Nb2Cd3Sb4 (P-43m, no. 215) was studied in r²SCAN, where its average volume per atom equals 29.2 Å³/atom.
Within PET-MAD-S 1.6 (machine-learned potential), cubic SrF2 (Fm-3m) is found to have an average volume per atom of 16.2 Å³/atom. As measured, it has a volume of 15.54 Å³/atom (diffraction).
Within EAM (force field), AgCuAl (C2/m) (remark: doubtful: it relaxed to a cell whose proportions differ from the given one's by over 8%) is found to have an average volume per atom of 15.4 Å³/atom.
L12 Fe3Ni (Pm-3m) was studied in EAM (force field), where its average volume per atom equals 11.6 Å³/atom.
half-Heusler titanium cobalt antimonide was studied in PET-OMat-S (machine-learned potential), where its average volume per atom equals 17.0 Å³/atom.
orthorhombic copper germanium selenide (Imm2, no. 44) was studied in GGA-PBE, where its average volume per atom equals 22.4 Å³/atom. In the lab, Cu2GeSe3 (Cc) shows a volume of 21.48 Å³/atom (293 K, diffraction).
Zn3SSe2 (P63mc, no. 186) was studied in PET-OMAD-S (machine-learned potential), where its average volume per atom equals 21.3 Å³/atom.
HfZr (P-6m2) was studied in SevenNet-0 (machine-learned potential), where its average volume per atom equals 23.0 Å³/atom.
Within GGA-PBEsol, Nb4CN (P21/m) is found to have an average volume per atom of 13.6 Å³/atom.
Within LDA, ordered Hf0.5Ti0.5O2 (P2/c, no. 13) is found to have an average volume per atom of 12.3 Å³/atom.
Cd3Hg2STe4 (Cm, no. 8) was studied in PET-MAD-S 1.6 (machine-learned potential), where its average volume per atom equals 33.2 Å³/atom.
Within SevenNet-l3i5+D3(BJ) (machine-learned potential), BiSbSe3 (R3m, no. 160) is found to have an average volume per atom of 27.0 Å³/atom.
Within rev-vdW-DF2, 2H-tungsten(IV) telluride is found to have an average volume per atom of 25.7 Å³/atom.
Within GGA-PBE, BaSnS2 (P21/c, no. 14) is found to have an average volume per atom of 30.3 Å³/atom. Experiment gives it a volume of 28.57 Å³/atom (diffraction).
Within optB88-vdW, 3C-carborundum (F-43m, no. 216) is found to have an average volume per atom of 10.7 Å³/atom. When SiC (F-43m) is measured, the volume is 10.35 Å³/atom (diffraction).
Within PET-OMAD-S (machine-learned potential), LiAg (R-3m, no. 166) is found to have an average volume per atom of 15.7 Å³/atom. Experiment gives LiAg (Pm-3m) a volume of 15.90 Å³/atom (diffraction).